Formula; Symmetry; Theory; Volume [Å³/atom]; expt.
Li2BaS2; P-3m1; r2SCAN+rVV10; 22.5; -
Rb3PtH5; P4/mbm; r2SCAN; 19.8; -
BaCdPb; P-6m2; r2SCAN; 36.0; -
CoMnFeO4; C2/c; r2SCAN+U; 10.6; -
ZnCrReO6; P4_2nm; r2SCAN+rVV10; 10.4; -
MnCr2S4; P63mc; r2SCAN; 18.0; MnCr2S4 (Fd-3m): volume 18.45 Å³/atom (diffraction)
NH3Br; Cm; rev-vdW-DF2; 17.8; -
LaPtBr; P2_1/c; PBE; 27.8; -
RuBe; Pm-3m; PBE; 10.8; -
GeBrF3; Cmc2_1; rev-vdW-DF2; 21.8; -
NiOsSe4; P21/c; r2SCAN; 18.1; -
Co3Mn3W2O12; P1; r2SCAN+U; 11.1; -
K3Ca2H7; I4/mmm; r2SCAN; 18.8; -
La2Se2S; Pnma; HSE06; 27.0; -
zircon-type HoCrO4; -; PBE; 13.3; volume 13.21 Å³/atom (diffraction)
NbSiP; P4/nmm; r2SCAN; 15.2; -